According to vdW-DF-cx, intermetallic HoAu3 in Pmmn, No. 59 has a lattice constant a of 4.963 Å, a lattice constant b of 6.027 Å and a lattice constant c of 5.085 Å. Experiment gives HoAu3 (Pmmn) a = 4.966, b = 6.06, c = 5.086 Å (diffraction, on the paper's own axes).

According to vdW-DF-cx, niobium pentafluoride in C2/m, No. 12 has a formation energy of -3.15 eV/atom. Measurements on NbF5 (C2/m) find a formation enthalpy of -1813.8 kJ/mol, or -3.1331 eV/atom (298 K).

According to LDA, barium gadolinium niobate double perovskite in I4/m, No. 87 has an electronic permittivity of 5.08.

According to r2SCAN, zinc aluminate spinel in Fd-3m, No. 227 has a volume of 9.4 Å³/atom. As measured, ZnAl2O4 (Fd-3m) has a volume of 9.44 Å³/atom (diffraction).

At the revPBE+D3 level, trigonal Se in P3221 shows a static dielectric constant of 33.2. When it is measured, the static permittivity is 8.5 (trigonal).

According to vdW-DF2, intermetallic Mn3Sn in P63/mmc, No. 194 has a bulk modulus of 82 GPa. In the lab, it shows a bulk modulus of 64.5 GPa (hexagonal kagome, antiferromagnetic, single crystal, 300 K, resonant ultrasound spectroscopy).

According to HSE06+D3, barium zinc fluoride in Cmc21, No. 36 has a lattice constant a of 4.174 Å, a lattice constant b of 14.529 Å and a lattice constant c of 5.829 Å. When BaZnF4 (Cmc21) is measured, a = 4.204, b = 14.573, c = 5.848 Å (290 K, diffraction, on the paper's own axes).

At the AM05 level, h-terbium indate shows a lattice constant a of 6.302 Å and a lattice constant c of 12.238 Å. Measurements on it find a = 6.309, c = 12.307 Å (273 K, diffraction).

At the SCAN level, skutterudite CeRu4P12 shows a volume of 15.2 Å³/atom.

At the optB86b-vdW level, wurtz-stannite Li2CdGeS4 shows a lattice constant a of 7.771 Å, a lattice constant b of 6.821 Å and a lattice constant c of 6.402 Å. Experimentally, it has a = 7.737, b = 6.85, c = 6.369 Å (single crystal, 295 K, single-crystal X-ray diffraction, on the paper's own axes).

At the CAM-B3LYP level, barium tantalum oxide (Ba5Ta4O15) in P-3m1, No. 164 (single point on the r2SCAN geometry) shows a theoretical band gap of 7.63 eV. Experimentally, it has a band gap of 4.06 eV (undoped).

According to PBEsol, xenotime terbium phosphate has an elastic constant C33 of 370 GPa, an elastic constant C44 of 71.0 GPa and an elastic constant C66 of 16.6 GPa.

At the G0W0@r²SCAN, plus r²SCAN's shift by spin-orbit coupling level, epsilon-tellurium tetraiodide (geometry from r2SCAN plus rVV10 nonlocal correlation) shows a theoretical least direct gap of 2.38 eV.

At the vdW-DF-cx level, chalcopyrite cadmium tin arsenide in I-42d, No. 122 shows an elastic constant C33 of 71.3 GPa, an elastic constant C44 of 31.5 GPa and an elastic constant C66 of 31.4 GPa.

At the PBE+U level, chromium(II) orthosilicate in Fddd, No. 70 shows a formation energy of -2.45 eV/atom.

According to PBE0, natalyite (NaVSi2O6) has a theoretical least direct gap of 4.17 eV.